Simulation summary

| compound | symmetry | case | theory | remark | result | expt. |
|---|---|---|---|---|---|---|
| LaGaTe2 | P21/m | - | r²SCAN+rVV10 | without LO-TO splitting | highest-frequency Γ mode without LO–TO splitting 189 cm-1 | - |
| tetragonal CsAuI3 perovskite | I4/mmm | - | r²SCAN and r²SCAN+rVV10 | - | maximum polar LO phonon wavenumber 193 cm-1 | - |
| SrFe3(PO4)3 | Imma | - | r²SCAN+U | - | ΔE_hull 0.0 meV/atom; crystal density 3.88 g/cm³ | - |
| Cd2SnSiAs4 | I-42m | - | r²SCAN + spin-orbit coupling | The undoped crystal's own electrons and holes change the coefficient by 10 μV/K or more up to 10¹⁹ per cm³ at 300 K, up to 10²⁰ at 600 K and up to 10²⁰ at 900 K, and the second set's often at heavier doping and lower temperature too. Those values, of which some even have their sign reversed, hang on the gap, and on giving electrons and holes the same relaxation time. r2SCAN usually makes a gap too narrow | intrinsic carrier concentration at room temperature 5e+18 cm⁻³; intrinsic carrier concentration at 600 K 2.2e+19 cm⁻³; intrinsic carrier concentration at 900 K 5.2e+19 cm⁻³ | - |
| Li2NiO3 | C2/m | - | r²SCAN+U | - | averaged Li self-IFC 66 N/m; averaged Ni self-IFC 580 N/m; averaged O self-IFC 231 N/m | - |
| MgBeSi2P4 | I-4 | - | r²SCAN | - | shortest Be–P distance 2.23 angstrom; shortest Si–P distance 2.25 angstrom; shortest Mg–P distance 2.47 angstrom | - |
| Al2AsP | I-42d | - | r²SCAN | - | mass-specific isochoric heat capacity at 298 K 0.530 J g⁻¹ K⁻¹ | - |
| CeNbO4 | C2/c | - | r²SCAN+U | - | computed band gap Eg 1.30 eV | band gap 3.25 eV (monoclinic fergusonite, powder, 300 K, diffuse reflectance) |
| Ca4AsNTe | Cmcm | - | r²SCAN+rVV10 | - | Ca root mean square displacement (1D RMSD) at 0 K 0.055 angstrom; As root mean square displacement (1D RMSD) at 0 K 0.046 angstrom; N root mean square displacement (1D RMSD) at 0 K 0.058 angstrom; Te root mean square displacement (1D RMSD) at 0 K 0.039 angstrom | - |
| Na5Y4Si4O16F | I-4 | - | HSE06 | - | optical permittivity ε_opt 2.87; refractive index (RI) 1.69; refractive index anisotropy (Δn) 0.013; optical reflectivity at photon energies below Eg 0.066; electronic dipole polarizability 33.0 Å³ per formula unit | - |
| Bi2MgTiO6 | R3 | - | r²SCAN | - | C15 -5.0 GPa | - |
| antifluorite Rb2Se | Fm-3m | holes | HSE06 + spin-orbit coupling | The holes are so heavy that they may hop rather than move in bands, which the calculation assumes | Seebeck coefficient S at room temperature and doping concentration 1e+18 cm⁻³ 741 μV K⁻¹; Seebeck coefficient S at room temperature and doping concentration 1e+19 cm⁻³ 543 μV K⁻¹; Seebeck coefficient S at room temperature and doping concentration 1e+20 cm⁻³ 346 μV K⁻¹; Seebeck coefficient S at room temperature and doping concentration 1e+21 cm⁻³ 162 μV K⁻¹ | - |